Calculated properties

EAM (force field) gives Co5Fe3 [Pmm2] (remark: without LO-TO splitting) a highest optical phonon frequency at Γ of 325 cm^-1.
GGA-PBEsol predicts that CsInS2 [I4/mcm] (remark: without LO-TO splitting) has a highest optical phonon frequency at Γ of 325 cm^-1.
GGA-PBE gives ScBN2 [P3m1] (on the lattice of AlBN2) (remark: without LO-TO splitting) a highest optical phonon frequency at Γ of 1243 cm^-1.
GGA-PBE gives Mg2ZnO3 [P-3m1] (remark: without LO-TO splitting) a highest optical phonon frequency at Γ of 600 cm^-1.
In experiments on unstrained AlAs (zinc blende, F-43m), the highest zone-centre phonon is 363 cm⁻¹ (Raman). LDA gives wurtzite AlAs [P63mc] (+3% biaxial strain in the (0001) plane, other dimensions held) (remark: without LO-TO splitting) a highest optical phonon frequency at Γ of 343 cm^-1.
PET-OMat-S (machine-learned potential) predicts that a free-standing 2D crystal of GaS (+2.4% biaxial strain in its plane) (remark: without LO-TO splitting) has a highest optical phonon frequency at Γ of 329 cm^-1.
PET-OMat-S (machine-learned potential) gives Be3MgS2Se2 [R3m] (remark: without LO-TO splitting) a highest optical phonon frequency at Γ of 604 cm^-1.
SevenNet-0 (machine-learned potential) predicts that Hf6C5N [P-3m1] (remark: without LO-TO splitting) has a highest optical phonon frequency at Γ of 659 cm^-1.
GFN1-xTB (tight binding) gives zinc-blende SnGe (remark: without LO-TO splitting) a highest optical phonon frequency at Γ of 229 cm^-1.
MACE-MPA-0 (machine-learned potential) gives VRuSi [F-43m] (remark: without LO-TO splitting) a highest optical phonon frequency at Γ of 292 cm^-1.
GGA-PBE gives InSc2N3 [Immm] (-3.6% uniaxial strain along [100], other dimensions held) (remark: without LO-TO splitting) a highest optical phonon frequency at Γ of 570 cm^-1.
MACE-MPA-0 (machine-learned potential) predicts that AlGaTi2 [P4/mmm] (+1.5% biaxial strain in the (001) plane) (remark: without LO-TO splitting) has a highest optical phonon frequency at Γ of 287 cm^-1.
MACE-MPA-0 (machine-learned potential) gives SrCd [Pm-3m] (remark: without LO-TO splitting) a highest optical phonon frequency at Γ of 91 cm^-1.
r²SCAN predicts that Cu2CN2 [I4/mmm] (-2.25% biaxial strain in the (100) plane, other dimensions held) (remark: without LO-TO splitting) has a highest optical phonon frequency at Γ of 2044 cm^-1.
GGA-PBE gives Li2GeO3 [Cmc21] (-0.5% biaxial strain in the (010) plane) (remark: without LO-TO splitting) a highest optical phonon frequency at Γ of 768 cm^-1.
SevenNet-0 (machine-learned potential) predicts that Sn5S3Te2 [I4/mmm] (remark: without LO-TO splitting) has a highest optical phonon frequency at Γ of 215 cm^-1.
r2SCAN+D3(BJ)-ATM gives SnTiTe4 [P2/m] (remark: without LO-TO splitting) a highest optical phonon frequency at Γ of 240 cm^-1.
PET-OMat-S (machine-learned potential) predicts that ZnTl2Cl4 [P21] (remark: without LO-TO splitting) has a highest optical phonon frequency at Γ of 277 cm^-1.
GGA-PBEsol predicts that SnSiO4 [Cmmm] (+1.5% biaxial strain in the (001) plane) (remark: without LO-TO splitting) has a highest optical phonon frequency at Γ of 796 cm^-1.
Experiment gives Ge (diamond type, Fd-3m) at ambient pressure a highest zone-centre phonon of 301 cm⁻¹ (Raman scattering). Tersoff (force field) gives BC8 Ge (at 2 GPa) (remark: without LO-TO splitting) a highest optical phonon frequency at Γ of 307 cm^-1.
PET-OMat-S (machine-learned potential) gives TaCrO4 [Cmmm] (remark: without LO-TO splitting) a highest optical phonon frequency at Γ of 791 cm^-1.
In the lab, unstrained AlB2 (hexagonal AlB2-type, P6/mmm) shows a highest zone-centre phonon of 980 cm⁻¹ (Raman scattering). GGA-PBEsol predicts that AlB2 [P6/mmm] (on the lattice of MgB2) (remark: without LO-TO splitting) has a highest optical phonon frequency at Γ of 913 cm^-1.
PBE+D3(BJ) predicts that PbSrAsI [Pmm2] (remark: without LO-TO splitting) has a highest optical phonon frequency at Γ of 178 cm^-1.
MACE-MPA-0 (machine-learned potential) gives Pb5S2Se3 [C2/m] (remark: without LO-TO splitting) a highest optical phonon frequency at Γ of 190 cm^-1.